{"compound": "palladium disulfide", "space_group": "Pnnm, orthorhombic", "system": "ε_biax = +2.4% in the (100) plane", "lab value": "unstrained PdS2 (Pbca): band gap 0.7 eV", "method": "DFT (LDA)", "calculated band gap [eV]": 0.00}
{"compound": "WTi₂IrO₈", "space_group": "Cmm2, orthorhombic", "method": "PET-OMat-S (machine-learned potential)", "average volume per atom [Å3/atom]": 11.2}
{"compound": "TaIr₃Al₂", "space_group": "P4/mmm, tetragonal", "system": "external pressure of 5 GPa", "method": "DFT-r2SCAN", "near-Fermi-level density of states (DOS, window half-width ≈ 0.2 eV) [states/eV per atom]": 0.249}
{"compound": "Ti₂SnS₆", "space_group": "P-3m1, trigonal", "method": "r2SCAN+rVV10", "ρ_calc [g cm⁻³]": 3.643, "mean nearest-neighbour distance [Å]": 2.472, "cell length a [Å]": 3.506, "unit-cell parameter c [Å]": 17.42, "mean Ti-site bond distance (CN = 6) [Å]": 2.443}
{"compound": "L12 TiPt₃", "space_group": "Pm-3m, cubic", "method": "WC", "reflectance at 589 nm [%]": 60.91, "n(589 nm)": 5.477, "imaginary part of the refractive index at 589 nm": 3.753, "n(193 nm)": 1.416, "imaginary part of the refractive index at 193 nm": 1.856}
{"compound": "AgAlTe2", "space_group": "I-42d", "system": "-1.5% biaxial strain in the (100) plane", "method": "DFT-r2SCAN", "conduction-band effective mass [mₑ]": 0.14}
{"compound": "rubidium dibromoiodide", "space_group": "R-3m, rhombohedral", "system": "[0001] axis strained uniaxially by -1.2%", "method": "DFT (LDA)", "directional harmonic mean hole mass ⟨1/mh*⟩⁻¹ [mₑ]": 1.541, "strain-induced change in total energy [meV/atom]": 0.179, "tension-positive uniaxial stress [GPa]": -0.101}
{"compound": "Ta₄N₃", "space_group": "I4/mmm, tetragonal", "method": "DFT-r2SCAN", "enthalpy of formation [eV per atom]": -1.07}
{"compound": "ZrTeSe", "space_group": "P-3m1, trigonal", "system": "lattice parameters set to PdTeSe values", "method": "vdW-DF", "near-Fermi-level density of states (DOS, window half-width ≈ 0.4 eV) [states/eV per atom]": 0.365}
{"compound": "Tl₂AgRhCl₆", "space_group": "Fm-3m, cubic", "method": "PET-OMAD-S (machine-learned potential)", "enthalpy of formation [eV per atom]": -0.75}
{"compound": "Co₅Pd₃", "space_group": "R3m, rhombohedral", "system": "ferromagnetic", "method": "DFT (LDA)", "near-Fermi-level density of states (DOS, window half-width ≈ 0.2 eV) [states/eV per atom]": 1.145, "spin polarization around the Fermi energy [%]": -68.29, "maximum local spin moment [μ_B]": 1.938}
{"compound": "C40 chromium disilicide", "system": "[11-20] axis strained uniaxially by -2%", "lab value": "unstrained CrSi2 (P6422): volume 12.02 Å³/atom (diffraction)", "method": "DFT-r2SCAN", "average volume per atom [Å3/atom]": 11.4}